Calculated properties

WPt2Cu (space group P4/mmm); EAM (force field); bulk elastic modulus 188 GPa
PdZn3N (space group Pm-3m); HSE (remark: without LO-TO splitting); highest Γ-point phonon frequency 464 1/cm
SrCaS6 (space group P-4); r²SCAN+D3(BJ); ε∞ (isotropic average) 6.233; zero-frequency electronic refractive index (directional average) 2.497
BaMoO4 (space group P21/m); GGA-PBEsol; static k value 10.5 [measured: BaMoO4 (I41/a): static permittivity = 9.3 (ceramic, microwave frequency)]
AgAlMo₅Ru (space group Pmm2); GGA-PBEsol; electron-phonon resistivity at 300 K 54.6 micro-ohm cm
P₂S₃ (space group Pnma); r²SCAN+D3(BJ); hole eff. mass (directional harmonic avg.) 0.622 m0
rocksalt PbTe (space group Fm-3m), +0.75% uniaxial strain along [110]; r²SCAN; V/N 35.0 Å^3/atom [measured: unstrained PbTe (Fm-3m): volume = 29.18 Å³/atom (diffraction)]
BaGa2H2 (space group P-3m1); GGA-PBEsol (remark: doubtful); electron-phonon resistivity at 300 K 35.3 micro-ohm cm
Pd2Ga3 (space group P-3m1); GGA-PBEsol; calculated band gap Eg 0.00 eV
CdSe₄TeZn₄ (space group Cm); r²SCAN+D3(BJ)-ATM; hole eff. mass (directional harmonic avg.) 0.281 m0
Heusler TiCo2Sn (space group Fm-3m); MACE-MPA-0 (machine-learned potential); V/N 13.9 Å^3/atom [measured: volume = 13.91 Å³/atom (diffraction)]
AsMgNaO₄ (space group I-4); MACE-MPA-0 (machine-learned potential); elastic constant C44 24.60 GPa; polycrystalline Poisson's ratio ν (Hill average) 0.299; aggregate compressional wave velocity VP 5.100 km/s; vt (polycrystal) 2.728 km/s; Debye characteristic temperature from elastic data 360.1 K
ordered AlAs₀.₂Sb₀.₈ (space group R3m), -0.8% biaxial strain in the (0001) plane; HSE; calculated minimum vertical band gap 1.108 eV
L10 AlTi, -3% uniaxial strain along [001], other dimensions held; HISS; calculated band gap Eg 0.00 eV [measured: unstrained AlTi (phase not stated): band gap = 0 eV (metallic, no gap)]
AuCs₂H₅ (space group I4mm); PET-OMat-S (machine-learned potential); E_f -0.19 eV atom⁻¹
3R-S₂W, +3% shear strain between [1-100] and [11-20]; r²SCAN+D3(BJ) (remark: without LO-TO splitting); highest Γ-point phonon frequency 438 1/cm [measured: S2W (P63/mmc): highest zone-centre phonon = 438 cm⁻¹ (at 300 K, by infrared reflectance, on a pressed pellet)]
Fe₂RhV (space group I4/mmm); r²SCAN (remark: doubtful); lowest zone-centre optic mode frequency (negative when imaginary) 160.2 1/cm
Cu₃Pt (space group Pm-3m), -1.2% biaxial strain in the (001) plane; HSE (remark: doubtful); mean magnitude of the group velocity on the Fermi surface 8.494 10⁵ m/s
CuSSb (space group Pmn2₁); r²SCAN; V/N 19.7 Å^3/atom
CoO₈Rh₃ (space group R-3m); r²SCAN+rVV10; calculated band gap Eg 0.00 eV
AsBiSr₂Zn (space group Cmc2₁); r²SCAN; lowest zone-centre optic mode frequency (negative when imaginary) 44.98 1/cm; directionally averaged lattice thermal conductivity κL at 300 K 1.374 W/m-K; κl,avg (300 K, no isotope scattering) 1.380 W/m-K
O₃SrZn₂ (space group Immm), -1.5% biaxial strain in the (001) plane; vdW-DF2; strain energy per atom 4.476 meV/atom; mean in-plane stress σ∥ (positive = tensile) -3.026 GPa
TiVN (space group P4/mmm), on the lattice of TiTaN; LDA; calculated band gap Eg 0.00 eV
CaCu2P4 (space group I4/mmm); SevenNet-0 (machine-learned potential) (remark: without LO-TO splitting); highest Γ-point phonon frequency 417 1/cm